## ZrCr2AlC2 in P63/mmc
DFT (PBEsol) results
elastic constant C13: 103.1 GPa
elastic constant C33: 313.6 GPa
elastic constant C44: 115.4 GPa
largest on-site spin moment: 1.009 Bohr magnetons
Poisson's ratio (Voigt–Reuss–Hill average): 0.223
polycrystalline longitudinal elastic wave velocity vl: 7.317 km s⁻¹

## SrTi2O4 in Cmcm
AM05 results
density of electronic states g(E) within roughly 0.4 eV on either side of the Fermi level: 0.467 states/eV per atom

## Ni₂CuSn intermetallic in P4/mmm, No. 123, fixed Pd₂CuSn cell
PET-OMat-S (machine-learned potential) results
Voigt–Reuss–Hill shear modulus: 29.36 GPa
isotropic Young's modulus in the Voigt–Reuss–Hill (VRH) scheme: 74.50 GPa
elastic constant C11: 93.17 GPa
elastic constant C12: 32.38 GPa
elastic constant C13: 35.88 GPa
elastic constant C33: 88.63 GPa

## lanthanum bismuth aluminum oxide (LaBiAl₂O₆) in P4/mmm, No. 123, fixed LaLuAl₂O₆ cell
DFT (PBEsol) results
calculated direct gap Eg,dir: 3.360 eV

## cesium bismuth fluoride (Cs₂BiF₆) in Fm3̄m, No. 225
SevenNet-0 (machine-learned potential) results
mean atomic volume: 24.8 Å^3/atom

## NiPtZn₁₀ intermetallic in Imm2, No. 44
PET-OMat-S (machine-learned potential) results
remark: without LO-TO splitting
highest-frequency Γ mode without LO–TO splitting: 220 cm⁻¹

## niobium(II) oxide in P4/nmm, No. 129
DFT (r2SCAN) results
mean atomic volume: 11.6 Å^3/atom
lab value: NbO (Pm-3m): volume = 12.44 Å³/atom (diffraction)

## Fe₂CoNi₃ intermetallic in P2/m, No. 10
hybrid DFT (HSE06) results
magnetic moment: 1.73 μB per atom

## MoWN4 in P-6m2
revTPSS results
calculated bandgap: 0.95 eV

## iridium nickel silicide (IrNiSi) in P4/nmm, No. 129, at 3 GPa
BEEF-vdW results
density of electronic states g(E) within roughly 0.2 eV on either side of the Fermi level: 0.806 states/eV per atom

## ordered CdS₀.₅Se₀.₅ in R3̄m, No. 166
HSE12s results
calculated bandgap: 0.74 eV

## SbCl5 in P21/c, at 2 GPa
r2SCAN+D3(BJ) results
longest Cl–X distance (X = first-shell neighbor): 2.597 Å
volume change: -11.08 %

## YGa intermetallic in Cmcm, No. 63, uniaxial strain ∥ [100]: -2%
HSE12s results
mean atomic volume: 24.0 Å^3/atom
lab value: unstrained YGa (Cmcm): volume = 23.79 Å³/atom (diffraction)

## calcium tin sulfide (CaSnS₂) in Imma, No. 74
DFT (LDA) results
remark: doubtful: the gap is so narrow that the bands may be crossed or inverted
calculated bandgap: 0.07 eV

## Zn3SiSe2F6 in P-3m1
SCAN+rVV10 results
mean atomic volume: 16.0 Å^3/atom

## scandium iron silicide (ScFeSi) in Pnma, No. 62
DFT (PBEsol) results
mean atomic volume: 14.2 Å^3/atom